DFT results

IrLaZn in P-6m2, hexagonal, (11-20)-oriented surface, 4.3 Å thick film
functional: HSEsol
computed VBM–CBM gap: 0.00 eV

SnS (tin monosulfide) in P212121, orthorhombic
functional: GW (G0W0@r²SCAN)
computed VBM–CBM gap: 1.78 eV
observed: SnS (orthorhombic (GeS-type, Pnma)): band gap = 1.09 eV (single crystal, 300 K, optical absorption)

Al3FeNi4 in Cmmm, orthorhombic
functional: PBEsol+DMFT
remark: not the ground state
computed VBM–CBM gap: 0.00 eV

Au2KPSe4 in I222, orthorhombic
functional: DFT-HSE06
computed VBM–CBM gap: 1.80 eV

Y2PtTe, (11-20) film, about 10 Å thick (on the ordered crystal's own axes), with Ir for the outermost Pt
functional: DFT-HSE06
computed VBM–CBM gap: 0.00 eV

Mo2NbPt in Ama2, orthorhombic
functional: DFT-PBEsol
computed VBM–CBM gap: 0.00 eV

Al2CuNi in Fm-3m, cubic, (110)-oriented surface, 4.1 Å thick film
functional: DFT-HSE06
computed VBM–CBM gap: 0.00 eV

MgCd4Se2Te3 in R3m, (11-20) surface, 6.7 Å film
functional: DFT-PBEsol
computed VBM–CBM gap: 1.59 eV

Co6Ti7 in R-3m, rhombohedral, (10-11)-oriented surface, 12.5 Å thick film
functional: DFT-HSE06
computed VBM–CBM gap: 0.00 eV

BRbS2 in R-3c, rhombohedral, (10-10)-oriented surface, 7.6 Å thick film
functional: DFT-HSE06
computed VBM–CBM gap: 3.80 eV

HfScZn2 in Fm-3m, cubic, (110)-oriented surface, 4.6 Å thick film
functional: DFT-HSE06
computed VBM–CBM gap: 0.00 eV

Hf2N3Y, (11-20) film, slab thickness of about 10 Å, indexed in the ordered cell, Y atoms nearest the surface replaced with Sc
functional: DFT-HSE06
computed VBM–CBM gap: 0.00 eV